{"formula": "4H-carborundum", "case": "P63mc starting geometry", "xc": "PBE", "atomic volume [Å^3/atom]": 10.5, "experiment": "SiC (R3m): volume = 10.36 Å³/atom (diffraction)"}
{"formula": "indium gallium selenide (In3GaSe4)", "sg": "I422", "case": "external pressure of 0.5 GPa", "xc": "PBE", "atomic volume [Å^3/atom]": 27.2}
{"formula": "WMoO6", "sg": "Pm", "case": "+1.5% biaxial strain in the (001) plane", "xc": "rVV10", "atomic volume [Å^3/atom]": 13.0}
{"formula": "W2CO", "sg": "Cc", "case": "at 4 GPa", "xc": "r²SCAN", "atomic volume [Å^3/atom]": 10.4}
{"formula": "ZrPb3", "sg": "I4/mmm", "xc": "PBE", "atomic volume [Å^3/atom]": 27.3}
{"formula": "SnGeSi2O8", "sg": "Pm", "case": "-1% biaxial strain in the (001) plane", "xc": "MACE-MPA-0 (machine-learned potential)", "atomic volume [Å^3/atom]": 9.5}
{"formula": "gallium aluminum antimonide (GaAlSb2)", "sg": "R3m", "case": "biaxially strained by +2.4% in the (0001) plane", "xc": "PBEsol", "atomic volume [Å^3/atom]": 30.0}
{"formula": "W4SiGe5", "sg": "Imm2", "xc": "PBE", "atomic volume [Å^3/atom]": 20.9}
{"formula": "cadmium zinc selenide (CdZn5Se6)", "sg": "P3m1", "xc": "PET-OMAD-S (machine-learned potential)", "atomic volume [Å^3/atom]": 23.3}
{"formula": "hcp Pt", "sg": "P63/mmc", "xc": "PET-OMat-S (machine-learned potential)", "atomic volume [Å^3/atom]": 15.7, "experiment": "Pt (Fm-3m): volume = 15.09 Å³/atom (diffraction)"}
{"formula": "ditantalum pentoxide", "sg": "C2/m", "xc": "PBE", "atomic volume [Å^3/atom]": 18.6, "experiment": "Ta2O5 (Pmmm): volume = 12.73 Å³/atom (diffraction)"}
{"formula": "LiNbO3-type magnesium metasilicate", "xc": "r²SCAN+rVV10", "atomic volume [Å^3/atom]": 8.3, "experiment": "MgSiO3 (Pbca): volume = 10.43 Å³/atom (diffraction)"}
{"formula": "thallium indium sulfide-III", "sg": "P63/mmc", "xc": "PBEsol", "atomic volume [Å^3/atom]": 23.3, "experiment": "volume = 23.63 Å³/atom (diffraction)"}
{"formula": "CdO", "sg": "Fm-3m", "case": "at 16 GPa", "xc": "SCAN", "atomic volume [Å^3/atom]": 11.9, "experiment": "CdO (Fm-3m) at ambient pressure: volume = 12.95 Å³/atom (diffraction)"}
{"formula": "copper gold oxide (CuAuO2)", "sg": "R-3m", "xc": "PBEsol", "atomic volume [Å^3/atom]": 14.3}
{"formula": "1T-HfSe2", "sg": "P-3m1", "xc": "rev-vdW-DF2", "atomic volume [Å^3/atom]": 24.8}